Calculated properties

cristobalite-type BPO₄ (I4̄, No. 82), +1.5% (110) biaxial strain
functional: r2SCAN
atomic volume: 10.8 Å3/atom
experiment: unstrained BPO4 (I-4): volume 10.38 Å³/atom (diffraction)

NiRu (P4/mmm)
functional: PBE
atomic volume: 12.4 Å3/atom

TiNb2CN2 (I4/mmm)
functional: PET-MAD-S 1.6 (machine-learned potential)
atomic volume: 10.7 Å3/atom

AlSb, +3% (001) biaxial strain
functional: PBE+SOC
atomic volume: 31.2 Å3/atom
experiment: unstrained AlSb (F-43m): volume 28.86 Å³/atom (diffraction)

B3 BeS, -0.5% [110] uniaxial strain
functional: rSCAN
atomic volume: 14.4 Å3/atom

Mg₃NF₃ (Pm3̄m, No. 221), +2.4% (111) biaxial strain
functional: PBEsol
atomic volume: 11.1 Å3/atom
experiment: unstrained Mg3NF3 (Pm-3m): volume 10.71 Å³/atom (diffraction)

TiCuAl (I4mm, No. 107)
functional: EAM (force field)
remark: doubtful: it relaxed to a cell whose proportions differ from the given one's by over 8%
atomic volume: 15.6 Å3/atom

α-TiAu
functional: r2SCAN
atomic volume: 16.8 Å3/atom
experiment: TiAu (Pm-3m): volume 17.23 Å³/atom (diffraction)

cristobalite-type BAsO₄ (I4̄, No. 82)
functional: LDA
atomic volume: 11.1 Å3/atom
experiment: volume 11.26 Å³/atom (diffraction)

gamma-Mg₂SiO₄, +2.4% [001] uniaxial strain
functional: PBEsol
atomic volume: 9.5 Å3/atom
experiment: unstrained Mg2SiO4 (Fd-3m): volume 9.36 Å³/atom (diffraction)

GaScN2 (R3m)
functional: PBEsol
atomic volume: 12.8 Å3/atom

B2 RuGa (Pm-3m)
functional: r2SCAN
atomic volume: 13.5 Å3/atom
experiment: volume 13.64 Å³/atom (diffraction)

In₂S₃ (Cc, No. 9)
functional: PET-OMAD-S (machine-learned potential)
atomic volume: 25.5 Å3/atom
experiment: In2S3 (R-3c): volume 21.83 Å³/atom (diffraction)

Heusler ZrCu₂Al (Fm3̄m, No. 225)
functional: PBEsol
atomic volume: 14.7 Å3/atom

D022 TaAl₃ (I4/mmm, No. 139)
functional: PBEsol
atomic volume: 15.6 Å3/atom
experiment: volume 15.75 Å³/atom (293 K, diffraction)

CsCl-type CoAl
functional: SevenNet-l3i5 (machine-learned potential)
atomic volume: 11.6 Å3/atom

AlB2-type YB₂ (P6/mmm, No. 191)
functional: rSCAN
atomic volume: 12.0 Å3/atom
experiment: volume 11.98 Å³/atom (diffraction)

Ti₂CuGa (P4/mmm, No. 123)
functional: vdW-DF
atomic volume: 15.7 Å3/atom

ZrWN (P4/nmm, No. 129)
functional: PET-MAD-S 1.6 (machine-learned potential)
atomic volume: 14.2 Å3/atom

AlAs
functional: PBEsol
atomic volume: 22.8 Å3/atom
experiment: volume 22.67 Å³/atom (diffraction)

LaNi₂B₂C (I4/mmm, No. 139)
functional: PBEsol
atomic volume: 11.4 Å3/atom

B2 NiAl (Pm-3m)
functional: LDA
atomic volume: 11.4 Å3/atom
experiment: volume 11.96 Å³/atom (diffraction)

Al₃PN₂ (P3m1, No. 156)
functional: vdW-DF-C09
atomic volume: 13.4 Å3/atom

CuAu-ordered InGaP2 (P-4m2)
functional: LDA
atomic volume: 22.2 Å3/atom